Computed values

Compound	Symmetry	System	Method	Remark	Result	expt.
Ca3LaInSnGe4	Pm, monoclinic	-	DFT-r2SCAN	-	atomic volume 24.9 A^3/atom	-
ordered LaP0.2As0.8(010) surface	Immm, orthorhombic	12.2 Å slab	r2SCAN+D3(BJ)-ATM	-	ionization potential (IP) 3.79 eV	-
ScGaAl	Pnma	(010) surface, 8.1 Å film	PET-MAD-S 1.6 (machine-learned potential)	-	surface energy σ 1.45 J/m²	-
NiAlGe	F-43m	Zn substituting for Ni, 1 in 8	DFT-HSE06	-	electronic density of states near the Fermi level (within about 0.4 eV) 0.229 states/eV per atom	-
Sc2Si3	Fdd2, orthorhombic	tantalum substitutional on scandium, 1 of 12 replaced	rev-vdW-DF2	-	electronic density of states near the Fermi level (within about 0.4 eV) 0.391 states/eV per atom	-
Ti4Ru(11-20) surface	R-3m, rhombohedral	8.8 Å slab	vdW-DF-cx	-	electronic density of states near the Fermi level (within about 0.2 eV) 1.323 states/eV per atom	-
brownmillerite Ba2In2O5	-	zinc substitutional on indium (6-fold site), 1 of 8 replaced	PBE0	-	calculated largest gap near EF 1.769 eV; calculated E_LUMO − E_HOMO 0.000 eV	Ba2In2O5 (Ima2): optical gap = 2.94 eV (at an unstated temperature, by diffuse reflectance spectroscopy, on a polycrystal)
HfZrTi4N6	P3m1	O substituting for N (site 2 of 6), 1 in 24	DFT-r2SCAN	-	substitutional energy -1.37 eV	-
Zr2ScRhCu2Al3	Amm2, orthorhombic	-	DFT-r2SCAN	-	mean bond length at the Sc site for 15-fold coordination 3.079 Å	-
TaMoCo5Pt	Amm2	-	AM05	doubtful: it includes the strain energy of another functional's geometry	ΔEf -0.25 eV per atom	-
Y6Se2S3	P-1	-	DFT-r2SCAN	-	cell length a 3.921 Å; b-axis length 3.921 Å; lattice parameter c 19.63 Å	-
Co5Pt7	Cm, monoclinic	nickel substitutional on cobalt (site 4 of 5), 1 of 15 replaced	DFT-HSE06	doubtful: it includes the strain energy of another functional's geometry	substitutional energy 0.46 eV	-
Pd2NiTe6	P-31m, trigonal	-	DFT-r2SCAN	doubtful	electronic density of states near the Fermi level (within about 0.2 eV) 0.402 states/eV per atom	-
SrMg4AgZn2	R-3m, rhombohedral	cadmium substitutional on silver, dopant: Cd, 14.3%	DFT-HSE06	-	electronic density of states near the Fermi level (within about 0.4 eV) 0.383 states/eV per atom	-
IrZnGa(10-10) surface	P-62m, hexagonal	20.5 Å slab	DFT-r2SCAN	-	average distance from each atom to its closest neighbor 2.564 Å; slab thickness between the outermost nuclei 18.49 Å; shortest nearest-neighbor distance 2.475 Å	-
MoFePtNi	-	(100) slab, around 7 angstroms thick, outermost iron swapped out for chromium	optPBE-vdW	-	net magnetic moment μ 0.54 μB per atom	-
Sb4As2Se2S	C2/m, monoclinic	-	DFT-PBEsol	-	electronic density of states near the Fermi level (within about 0.4 eV) 0.197 states/eV per atom	-
ordered In0.875Ga0.125Sb	Pmm2, orthorhombic	neutral hydrogen interstitial, 32-atom supercell	r2SCAN+D4	-	calculated E_LUMO − E_HOMO 0.000 eV	-
c-Zr3N4	I-43d, cubic	bromine substitutional on nitrogen, 1 of 16 replaced	DFT (LDA)	-	calculated largest gap near EF 1.174 eV; calculated E_LUMO − E_HOMO 0.000 eV	undoped Zr3N4 (cubic Th3P4 type, I-43d): band gap = 1.6 eV (direct; spectroscopy combined with theory, soft X-ray spectroscopy)
LaY2Ag6Al6	Fmmm	-	r2SCAN+D3(BJ)-ATM	doubtful: it includes the strain energy of another functional's geometry	E_mix (ref. YAg2Al2 and LaAg2Al2, both I4/mmm) 0.292 meV/atom	-
Pt2B	P6_3/mmc, hexagonal	silver substitutional on platinum, 1 of 16 replaced	DFT-PBEsol	-	substitutional energy 0.61 eV	-
BiAsS3(010) surface	Pnma, orthorhombic	3.8 Å slab	DFT-PBEsol	-	ionization potential (IP) 5.53 eV	-
Sc2SbTe	R3m	(11-20) surface, 4.0 Å film	DFT-PBEsol	-	electronic density of states near the Fermi level (within about 0.2 eV) 0.966 states/eV per atom	-
Mo3Ge2Si4(110) surface	I4/mmm, tetragonal	9.1 Å slab	BEEF-vdW	-	electron work function 4.44 eV	-